First-principles data

## GeN8Si4Sn (No. 6), -0.5% (001) biaxial strain
GGA-PBE results
energy relative to the unstrained cell: 0.674 meV/atom
mean in-plane stress, positive in tension: -1.685 GPa

## LiCuIBr (R3m)
GGA-PBE results
shear modulus (Hill average): 8.70 GPa
Young's modulus (Hill average): 23.48 GPa
elastic constant C11: 41.75 GPa
elastic constant C12: 19.87 GPa
elastic constant C13: 16.22 GPa

## rutile NiF2 (P42/mnm)
PBE+U results
volume: 11.4 Å³/atom
measured: volume = 11.11 Å³/atom (diffraction)

## LaTaFe4Si4 (C2/m)
SevenNet-0 (machine-learned potential) results
remark: without LO-TO splitting
highest zone-center phonon frequency: 473 cm-1

## BaPd2Sb2 (No. 123)
GGA-PBEsol results
calculated band gap: 0.00 eV

## Ni4P2Zr (No. 136)
GGA-PBE results
largest spin moment on one atom: 0.000 μB

## AlGaIn2Sb4 (No. 42), -0.75% (001) biaxial strain
MACE-MPA-0+D3(BJ) (machine-learned potential) results
volume: 31.4 Å³/atom

## AgLuS2 (No. 166)
vdW-DF results
remark: without LO-TO splitting
highest zone-center phonon frequency: 270 cm-1

## IrO4Pt (No. 164), -1.6% (0001) biaxial strain
r²SCAN+rVV10 results
density of states within about 0.2 eV of the Fermi level: 0.421 states/eV per atom
energy relative to the unstrained cell: 8.906 meV/atom
mean in-plane stress, positive in tension: -7.883 GPa

## Bi3In3SbTl (No. 38), -1.5% (001) biaxial strain
r²SCAN results
energy relative to the unstrained cell: 2.281 meV/atom
mean in-plane stress, positive in tension: -0.688 GPa

## Cr2MgSe4 (No. 227)
GGA-PBE results
density: 4.748 g/cm³
mean distance to the nearest neighbour: 2.557 Å
lattice constant a: 10.75 Å
mean distance from the Cr site to its 6 nearest neighbours: 2.554 Å

## AsF6Li (No. 148), +1.6% (0001) biaxial strain
LDA results
remark: doubtful: the pseudopotential, basis or grid may have caused an error
energy relative to the unstrained cell: -0.079 meV/atom
mean in-plane stress, positive in tension: 0.638 GPa

## monoclinic HfO2, +0.75% (001) biaxial strain
GGA-PBE results
remark: doubtful
hole mass (harmonic mean over directions): 2.342 m_e

## CdHgSSe (P3m1)
WC results
remark: doubtful: it includes the strain energy of another functional's geometry
formation energy: -0.39 eV/atom

## BrClInTl (No. 99)
LDA results
remark: doubtful
hole mass (harmonic mean over directions): 0.224 m_e

## CuNi (No. 43)
LDA results
largest spin moment on one atom: 0.106 μB

## C3NbTaV (No. 8)
r²SCAN+rVV10 results
remark: doubtful: it includes the strain energy of another functional's geometry
energy relative to the C2/m order with 67% unlike pairs: 0.264 meV/atom

## O2Si (No. 180)
CHGNet 0.3.0 (machine-learned potential) results
volume: 14.1 Å³/atom
measured: volume = 13.23 Å³/atom (diffraction)

## rutile TiO2 (P42/mnm), +1.5% shear strain between [001] and [100]
r²SCAN results
hole mass (harmonic mean over directions): 2.555 m_e
energy relative to the unstrained cell: 0.956 meV/atom
shear stress: 1.930 GPa
measured: unstrained TiO2 (anatase, I41/amd): hole mass = 0.8 m_e (298 K)

## Mg3ZnS4 (Pm-3m)
r²SCAN results
volume: 17.3 Å³/atom

## H4MgZnO4 (C2/m)
SevenNet-l3i5+D3(BJ) (machine-learned potential) results
shear modulus (Hill average): 38.75 GPa
Young's modulus (Hill average): 95.55 GPa
Poisson's ratio (Hill average): 0.233

## Ti4Ir7Co (C2/m), on the lattice of Sc4Ir7Co
r²SCAN results
density of states within about 0.4 eV of the Fermi level: 1.247 states/eV per atom

## CK4O6Ti (No. 5)
CHGNet 0.3.0 (machine-learned potential) results
remark: doubtful; without LO-TO splitting
highest zone-center phonon frequency: 1341 cm-1

## ClIn (No. 139)
LDA results
calculated smallest direct gap: 1.140 eV

## FeO3Zr (No. 161)
HSE06 results
calculated smallest direct gap: 3.317 eV
largest spin moment on one atom: 3.653 μB

## CdTe5Zn4 (No. 119), +1% axial strain along [001] at fixed cross-section
GGA-PBE results
mean electron effective mass: 0.09 m_e

## Fe5Co2Ni3 (P2/m), -1% uniaxial strain along [010]
GGA-PBEsol results
net magnetic moment: 1.72 μB/atom

## B4CoFeNi2 (No. 6)
GGA-PBE results
formation energy: -0.33 eV/atom

## AlBN2 (No. 8)
GW (G0W0@PBE) results
calculated band gap: 5.70 eV

## CuAgB2C2 (P-3m1)
PET-OMat-S (machine-learned potential) results
remark: doubtful: it relaxed to a cell whose proportions differ from the given one's by over 8%; without LO-TO splitting
highest zone-center phonon frequency: 1020 cm-1

## GeMg4O8Si (No. 216), using the Mg4SnSiO8 cell parameters
PBE0 results
calculated band gap: 5.99 eV

## Mo2O9Sr3 (No. 167), 3 GPa
LDA results
lattice constant a: 9.487 Å
lattice constant c: 13.06 Å
density: 5.860 g/cm³
mean distance to the nearest neighbour: 2.023 Å
shortest distance from Mo to its first shell of neighbours: 1.788 Å
longest distance from Mo to its first shell of neighbours: 1.788 Å